First-principles data

* monoclinic AlCsSe2 (C2/c, #15): AM05 hole mass (harmonic mean over directions) 1.534 m_e
* tetragonal IrV7 (I4/mmm, #139): PBEsol elastic constant C33 370.8 GPa, elastic constant C44 67.26 GPa, Poisson's ratio (Hill average) 0.338, longitudinal speed of sound in a polycrystal 6.211 km/s, transverse speed of sound in a polycrystal 3.073 km/s, elastic Debye temperature 437.5 K
* cubic InFe7CN (F-43m, #216): PBEsol volume 10.5 Å³/atom
* MoFe3 (Pm-3m): r2SCAN (remark: doubtful) volume 12.1 Å³/atom
* monoclinic Ge5Se5S (Cm, #8): HSE06 calculated band gap 0.00 eV
* cubic AlRhRuTi (F-43m, #216), -2.4% (110) biaxial strain: PET-MAD-S 1.6 (machine-learned potential) energy relative to the unstrained cell 20.20 meV/atom, mean in-plane stress, positive in tension -10.16 GPa
* UAsTe (P4/nmm): LDA density of states within about 0.2 eV of the Fermi level 2.767 states/eV per atom, spin polarisation near the Fermi level 86.00 %, largest spin moment on one atom 2.080 μB [expt.: UAsTe (I4/mmm): ordered moment = 1.59 μB (for U, at liquid helium temperature, by neutron diffraction)]
* Fe3Ni (R-3m): EAM (force field) bulk modulus 162 GPa
* CoNi3Cu4 (Cmm2): LDA density of states within about 0.2 eV of the Fermi level 1.196 states/eV per atom, spin polarisation near the Fermi level -63.21 %, largest spin moment on one atom 1.477 μB
* monoclinic Ni4Pt3 (C2/m, #12): mBEEF magnetic moment 0.64 μB/atom
* trigonal Cu2CaSrAs2 (P-3m1, #164), +1.5% strain along [0001], no Poisson relaxation: PET-OMAD-S (machine-learned potential) energy relative to the unstrained cell 1.150 meV/atom, uniaxial stress, positive in tension 1.185 GPa
* orthorhombic GeH4 (P212121, #19): G0W0+BSE binding energy of the lowest direct exciton 1.072 eV, energy of the lowest bright exciton 8.373 eV, refractive index at 589 nm with excitons 1.635